DFT results

Within PBE, a neutral Hf vacancy in HfZr2CN2 (P3m1) (24-atom cell) is found to have a density of states within about 0.4 eV of the Fermi level of 0.184 states/eV per atom. Indium incorporated on the germanium sublattice (In_Ge) (next to 4 Ge) in SiGe5C2 (P-42m) (on 1 of 20 sublattice sites) was studied in LDA, where its density of states within about 0.4 eV of the Fermi level equals 0.192 states/eV per atom. Within PBE+D3(BJ), As substituting for Se (site 5 of 5) in Nb4S3Se5 (P3m1) (1 in 15) is found to have a density of states within about 0.4 eV of the Fermi level of 0.719 states/eV per atom. Al3NiCoRu (P3m1) was studied in PBE, where its density of states within about 0.4 eV of the Fermi level equals 0.416 states/eV per atom, its shear modulus (Hill average) equals 91.06 GPa, its Young's modulus (Hill average) equals 233.8 GPa, its elastic constant C11 equals 319.3 GPa, its elastic constant C12 equals 118.6 GPa and its elastic constant C13 equals 98.46 GPa. Cadmium incorporated on the silver sublattice (Cd_Ag) (next to 9 Ag and 3 Sn) in SnAuAg2 (P3m1) (25% Cd doping) was studied in SCAN, where its density of states within about 0.4 eV of the Fermi level equals 0.313 states/eV per atom. Within rSCAN, a neutral Hf vacancy in HfZrCN (R3m) (28-atom cell) is found to have a density of states within about 0.4 eV of the Fermi level of 0.165 states/eV per atom. orthorhombic TiYO3 was studied in PBE, where its density of states within about 0.4 eV of the Fermi level equals 0.382 states/eV per atom, its spin polarisation near the Fermi level equals 78.00 % and its largest spin moment on one atom equals 0.633 μB. Experiment gives it an ordered moment of 0.753 μB (for Ti, 2 K, neutron powder diffraction). Within LDA, arsenic incorporated on the germanium sublattice (As_Ge) in Pd2SrGe2 (I4/mmm) (25% As doping) is found to have a density of states within about 0.4 eV of the Fermi level of 0.524 states/eV per atom. Si3C (P-4m2) was studied in BLYP, where its density of states within about 0.4 eV of the Fermi level equals 0.091 states/eV per atom. Within r2SCAN+rVV10, Si5C3Ge2 (I-4m2) is found to have a density of states within about 0.4 eV of the Fermi level of 0.147 states/eV per atom. VTiI6 (P-31m) was studied in PBE+D3(BJ), where its density of states within about 0.4 eV of the Fermi level equals 0.673 states/eV per atom, its spin polarisation near the Fermi level equals 49.26 % and its largest spin moment on one atom equals 2.102 μB. Within optB88-vdW, orthorhombic platinum monosilicide is found to have a density of states within about 0.4 eV of the Fermi level of 0.258 states/eV per atom.